1. Cl$_{4}$Li$_{2}$Mn [Fmmm], (001) in-plane biaxial strain of +1.5%: MACE-MPA-0 (machine-learned potential) cell volume per atom 20.5 A^3/atom
2. NiAl2O4 [Fd-3m], +1.5% uniaxial strain along [110]: rigid-ion Morse (force field) cell volume per atom 9.4 A^3/atom
3. Au, at 4 gigapascals: DFT (PBE) cell volume per atom 17.4 A^3/atom; vs measured: Au (Fm-3m) at ambient pressure: volume = 16.96 Å³/atom (diffraction)
4. Be3ZnO3Se [Pm], -1.5% uniaxial strain along [100]: SevenNet-0+D3(BJ) (machine-learned potential) cell volume per atom 11.0 A^3/atom
5. BaP$_{2}$ [P6/mmm]: DFT (PBE) cell volume per atom 24.8 A^3/atom
6. CuInNiSn [Pmm2]: PET-OMat-S (machine-learned potential) cell volume per atom 17.8 A^3/atom
7. Pb$_{2}$SeSnTe$_{2}$ [Imm2], (010) in-plane biaxial strain of -1.6%: DFT (r2SCAN) cell volume per atom 31.5 A^3/atom
8. BiS$_{4}$V [P2/m], (100) in-plane biaxial strain of +2%: PBE+D3(BJ) cell volume per atom 20.7 A^3/atom
9. Pd2Pt2SeSTe2 [P3m1]: DFT (PBE) cell volume per atom 20.2 A^3/atom
10. Ge$_{3}$N$_{4}$ [I-43d]: DFT-LDA cell volume per atom 10.9 A^3/atom
11. CoNiPd$_{2}$Si$_{2}$Ti$_{2}$ [Pm]: DFT (PBEsol) cell volume per atom 13.3 A^3/atom
12. AsGa$_{4}$P$_{2}$Sb [Cm], (001) in-plane biaxial strain of -2.4%: DFT (PBEsol) cell volume per atom 22.0 A^3/atom